DFT results

## Ca2HgO3 in P-3m1
PBEsol+D3(BJ) results
lowest optical phonon frequency at Γ (imaginary shown as negative): 97.66 cm-1

## Nb2Fe3Sn2 in R3m
HSE results
mass density: 9.208 g cm⁻³
average nearest-neighbor distance: 2.558 Å
cell length a: 4.237 Å
lattice parameter c: 20.55 Å
first-shell ⟨d⟩ at the Fe site: 2.718 Å

## Fe2Pd3Ni3 in Pmmm
GGA-PBEsol results
total magnetic moment per atom: 1.16 μB per atom

## Ni3Fe in P63/mmc
r2SCAN-L results
total magnetic moment per atom: 1.23 μB per atom
experiment: Ni3Fe (Cu3Au type, Pm-3m): saturation moment per atom = 1.2 μB (ordered, approximate)

## MoRu4Cu in I422, on the lattice of MoCo4Cu
HSE results
calculated bandgap energy: 0.00 eV

## BaYSi4 in P6/mmm
rSCAN results
density of states N(E) averaged over approximately EF ± 0.4 eV: 0.444 states/eV per atom

## Rb2SrSn2S4 in C2/m
HSE results
d_min(S–first shell): 2.496 Å
longest S bond length in the first coordination shell: 3.292 Å

## Zr2Pt3SSe9 in Cm
HSE06+D3 results
⟨d⟩ from the Zr site to its 6 NNs: 2.654 Å

## AuSbAs in P213, at 4 GPa
SCAN results
reflectivity at 589 nm: 58.67 %
n(193 nm): 1.143
imaginary part of the refractive index at 193 nm: 2.066

## Y4Ag4Se3STe4 in Pm
HSE results
volume per atom: 26.9 Å^3/atom

## tin(II) oxide in Pmn21, +4.5% shear strain between [100] and [001]
mTASK results
calculated minimum direct band gap: 3.200 eV
experiment: unstrained SnO (P4/nmm): smallest direct gap = 2.27 eV

## RuNi2Cu2Al5 in P4mm
optB88-vdW results
remark: doubtful: it includes the strain energy of another functional's geometry
E_f: -0.48 eV atom⁻¹

## scandium orthoniobate in Cmmm
LDA results
calculated minimum direct band gap: 2.199 eV
experiment: ScNbO4 (monoclinic wolframite-type, P2/c): band gap = 4.8 eV (powder, UV-vis diffuse reflectance)

## C5H8F4N2O in C2/c, +1.5% biaxial strain in the (001) plane
DD-r2SCANH results
calculated bandgap energy: 9.42 eV

## Ta2Cr2AlC3 in P63/mmc, -1% biaxial strain in the (0001) plane
r²SCAN results
total magnetic moment per atom: 0.37 μB per atom

## Fe2Mn in C2/m, +3% uniaxial strain along [010]
HSE03 results
density of states N(E) averaged over approximately EF ± 0.4 eV: 0.459 states/eV per atom
highest spin moment of any atom: 3.418 Bohr magnetons

## Mn2FeCoNi2 in P3m1
SOGGA results
E_f: 0.13 eV atom⁻¹

## LiAgIn2Sn2Se8 in Imm2
PET-OMAD-S (machine-learned potential) results
VRH shear modulus G: 16.43 GPa
aggregate Young's modulus Y (VRH): 44.48 GPa
νH: 0.353
longitudinal wave velocity of the polycrystalline aggregate: 3.564 km s⁻¹
polycrystalline transverse sound velocity: 1.697 km s⁻¹
elastic Debye temperature θD: 193.8 K

## MnNi5Ga6 in Immm, +2% biaxial strain in the (001) plane
SOGGA results
remark: not the ground state
total magnetic moment per atom: 0.18 μB per atom

## RbZnAuTe2 in Cmme, -1.2% biaxial strain in the (010) plane
r²SCAN results
volume per atom: 33.2 Å^3/atom

## AgAuBi8 in C222, on the lattice of AgAuSn8
r²SCAN results
remark: doubtful
density of states N(E) averaged over approximately EF ± 0.2 eV: 0.428 states/eV per atom

## elemental ruthenium, +1.6% biaxial strain in the (0001) plane
r²SCAN results
cell length a: 2.750 Å
lattice parameter c: 4.231 Å
mass density: 12.11 g cm⁻³
average nearest-neighbor distance: 2.645 Å
d_min(Ru–first shell): 2.645 Å
longest Ru bond length in the first coordination shell: 2.750 Å
experiment: unstrained Ru (hcp, P63/mmc): a = 2.7, c = 4.27 Å (298 K), density = 12.2 g/cm³ (293 K)

## Sc4CAs2 in I4/mmm
HSEsol results
calculated bandgap energy: 0.00 eV

## C22H12S4 in P-1
r2SCAN+D3(BJ) results
remark: doubtful: the cell isn't fully relaxed
volume per atom: 10.8 Å^3/atom
experiment: volume = 10.92 Å³/atom (93 K, diffraction)